Calculations on Sr$_6$Al$_2$O [Fm-3m, #225] with WC yield a mean atomic volume of 32 Å³/atom.
Calculations on ScBiS$_3$ [R3c, #161] (-2% (0001) biaxial strain) with HSE yield a mean atomic volume of 23 Å³/atom.
With r²SCAN, we obtain for Au$_2$CdGeSe$_4$ [Amm2, #38] a mean atomic volume of 26 Å³/atom.
Calculations on Sr$_5$CaO$_6$ [C2/m, #12] (-2% (010) biaxial strain) with r²SCAN yield a mean atomic volume of 16 Å³/atom.
Calculations on Cu2ZnGaTe4 [I-4] (-0.5% uniaxial strain along [100]) with GGA-PBEsol yield a mean atomic volume of 26 Å³/atom.
Calculations on NiCo$_3$Ge$_3$Si [R3, #146] (-2.4% (10-10) biaxial strain) with HSE yield a mean atomic volume of 11 Å³/atom.
Measurements on unstrained C34H16 (P21/c) find a volume of 9.23 Å³/atom (100 K, diffraction). With HSE06+D3, we obtain for C34H16 [P21/c] (-0.75% biaxial strain in the (001) plane) a mean atomic volume of 9 Å³/atom.
Calculations on MgSe2 [P63/mmc] with r2SCAN+D3(BJ) (remark: doubtful: the cell's symmetry or starting geometry may have kept it from a lower structure) yield a mean atomic volume of 22 Å³/atom.
Calculations on Mn5CoIn6 [Immm] with SevenNet-0 (machine-learned potential) yield a mean atomic volume of 19 Å³/atom.
Experimentally, Cu2NiSn (Fm-3m) has a volume of 13.26 Å³/atom (diffraction). Calculations on Cu$_2$NiSn [R3m, #160] with HSE yield a mean atomic volume of 14 Å³/atom.
With HSE, we obtain for LaNi2C4 [I41/amd] a mean atomic volume of 11 Å³/atom.
With rev-vdW-DF2, we obtain for WSeTe [P3m1, #156] a mean atomic volume of 23 Å³/atom.